| crystal | symmetry | system | expt. | functional | remark | result |
|---|---|---|---|---|---|---|
| tungsten molybdenum silicide (W2MoSi6) | C222 | +1.2% biaxial strain in the (100) plane | - | r2SCAN | - | calculated energy band gap 0.0 eV |
| Pt3TeSe5 | Cm | -0.8% biaxial strain in the (010) plane | - | PBE+D3(BJ) | - | maximum first-shell Te–neighbour separation r_max 2.639 angstrom; lattice strain Δd/d_0 of the (010) planes 0.458 % |
| WTeS | - | ultrathin sheet | - | Stillinger-Weber (force field) | - | minimum optical phonon frequency ω_min at the Γ point (imaginary modes negative) 94.05 cm-1 |
| VMn2Sn | Fm-3m | - | - | r2SCAN | doubtful | calculated energy band gap 0.0 eV |
| ordered Si0.5Ge0.5 | P6_3/mmc | - | - | r2SCAN | - | formation energy from the elements 0.5 eV/atom |
| 6H-SiC | P6_3mc | +0.5% biaxial strain in the (0001) plane | - | SevenNet-l3i5 (machine-learned potential) | - | E(ε) − E(0) 0.804 meV atom⁻¹; half-trace of the in-plane stress tensor (compression negative) 2.443 GPa |
| cobalt carbide (CoC) | Pnma | - | - | r2SCAN | - | crystal density 7.089 g cm⁻³; average distance from each atom to its closest neighbor 1.741 angstrom; unit cell dimension a 6.987 angstrom; length of lattice vector b 2.495 angstrom; unit-cell parameter c 3.813 angstrom; avg. NN distance at the C site (9 neighbors) 2.135 angstrom |
| zinc-blende FeN | - | +1% biaxial strain in the (001) plane | - | r2SCAN | - | minimum optical phonon frequency ω_min at the Γ point (imaginary modes negative) 649.0 cm-1 |
| NiAs-type CoSb | - | - | - | r2SCAN | - | density of states within about 0.2 eV of the Fermi energy 0.605 states/eV per atom; mean Fermi velocity ⟨v_F⟩ 5.455 10⁵ m/s |
| SnTiSrBaO6 | F-43m | - | - | MACE-MPA-0 (machine-learned potential) | - | atomic volume 13 Å3/atom |
| Nb3Zr2CN4 | Immm | - | - | PBE | - | unit cell dimension a 3.190 angstrom; length of lattice vector b 4.480 angstrom; unit-cell parameter c 16.03 angstrom; crystal density 7.672 g cm⁻³; average distance from each atom to its closest neighbor 2.225 angstrom; distance from zirconium to the closest atom in its first coordination shell 2.240 angstrom |
| Ir-Ni compound Ir2Ni | P-3m1 | - | - | PBEsol | - | atomic volume 13 Å3/atom |
| Al2MgCGe | P3m1 | at 4.5 GPa | - | PBE | - | atomic volume 15 Å3/atom |
| hcp Al | P6_3/mmc | started as hcp | Al (Fm-3m): volume 16.60 Å³/atom (diffraction) | EAM (force field) | - | atomic volume 17 Å3/atom |
| cubic ReO3 | - | +2% uniaxial strain along [001], other dimensions held | - | PBE | doubtful | density of states within about 0.2 eV of the Fermi energy 0.231 states/eV per atom |
| orthorhombic NiGe | Pnma | +1.6% biaxial strain in the (010) plane | unstrained NiGe (Pnma): volume 13.40 Å³/atom (diffraction) | PET-OMAD-S (machine-learned potential) | - | atomic volume 13 Å3/atom |
| NbTaAl6 | Cmmm | - | - | r2SCAN | - | density of states within about 0.2 eV of the Fermi energy 0.132 states/eV per atom; G_H 116.3 GPa; Young's modulus (Voigt–Reuss–Hill average) 273.5 GPa; VRH Poisson's ratio 0.176; aggregate compressional wave velocity V_P 7.157 km s⁻¹; transverse sound velocity v_t of the polycrystalline aggregate 4.488 km s⁻¹ |
| α-cristobalite-type CO2 | - | at 9 GPa | - | LDA | - | ΔH relative to P6222 -282.9 meV atom⁻¹ |
| HfVO4 | P-4m2 | - | - | r2SCAN | - | maximum atom-resolved spin moment 1.094 μ_B |
| Ni-Pd compound NiPd | P-3m1 | - | - | EAM (force field) | without LO-TO splitting | highest-frequency Γ mode without LO–TO splitting 267 cm-1 |
| chromium sulfide (CrS2) | Fd-3m | no spin | - | PBEsol | - | density of states within about 0.4 eV of the Fermi energy 0.934 states/eV per atom; total energy with respect to the ferromagnetically initialized calculation 208.0 meV per Cr atom |
| Ti-Ta-Nb-Ir compound TiTaNb2Ir8 | R3m | - | - | PET-OMat-S (machine-learned potential) | - | formation energy from the elements -0.3 eV/atom |
| CdSiNSb | P3m1 | +1.5% uniaxial strain along [1-100] | - | MACE-MPA-0 (machine-learned potential) | - | atomic volume 22 Å3/atom |
| WMo3Te8 | Imm2 | -1.5% uniaxial strain along [100] | - | rev-vdW-DF2 | - | calculated energy band gap 0.7 eV |